First-principles data

Crystal  Space group  Case  Functional  Remark  Result  lab value
SnGe  F-43m, no. 216  -  DFT-PBEsol  -  E_f 0.03 eV atom⁻¹  -
SnGeO4  Cmmm, no. 65  -  DFT-r2SCAN  -  calculated smallest valence-to-conduction band gap at the same k-point 1.768 eV  -
BiAsN2F2  C2/c  +1.5% shear strain between [001] and [010]  PBE+D3  doubtful: the k-points may have missed a band edge, or a crossing of bands  hole effective mass (harmonic mean over directions) 0.702 m_e  -
Cu2NiSn  Pmmn, no. 59  -  DFT-PBE  -  V/N 14.3 Å^3/atom  Cu2NiSn (Fm-3m): volume 13.26 Å³/atom (diffraction)
B2 TiRu  -  uniaxial strain ε = +3% along [001]  DFT-r2SCAN  -  lowest ω_opt(Γ) (< 0 if imaginary) 216.9 1/cm  -
ScInN2  R-3m, no. 166  +4.5% axial strain along [1-100] at fixed cross-section  DFT-PBE  doubtful  hole effective mass (harmonic mean over directions) 0.434 m_e  -
Rb2InMnP2  Cmce, no. 64  -  DFT-PBE  -  lattice parameter a 12.16 Å; lattice parameter b 22.83 Å; lattice parameter c 5.973 Å  -
NiAg2Al5  Pmm2  -  DFT-r2SCAN  -  density of states within about 0.2 eV of the Fermi energy 0.331 states/eV per atom  -
Ru2Co3Ni3  P-4m2  -  DFT-r2SCAN  -  calculated energy band gap 0.00 eV  -
HfGe  Fm-3m, no. 225  -  DFT-PBE  -  density of states within about 0.2 eV of the Fermi energy 0.267 states/eV per atom; average electron speed at the Fermi level 4.948 10⁵ m/s  -
B2 NiMn  Pm-3m  -  MACE-MPA-0 (machine-learned potential)  without LO-TO splitting  ω_max(Γ) 222 1/cm  -
SnSi4C5  I-4m2, no. 119  (001)-plane biaxial strain: +1.5%  DFT-PBE  doubtful  static dielectric constant κ 11.4  -
CaFCl  P6_3/mmc, no. 194  (11-20)-plane biaxial strain: -1%  PBE+D3(BJ)  -  E(ε) − E(0) 0.884 meV per atom; avg. in-plane stress (+ = tension) -0.766 GPa  -
TaFePtNi  P4mm  -  DFT-PBE  -  V/N 14.2 Å^3/atom  -
HfTaNbN3  Imm2  at 4 GPa  DFT-PBEsol  -  density of states within about 0.2 eV of the Fermi energy 0.329 states/eV per atom  -
Co  Fm-3m, no. 225  spin-polarized, FM  DFT-r2SCAN  -  net spin moment 1.83 μ_B/atom  Co (close-packed cubic, Fm-3m): saturation moment per atom 1.7 μB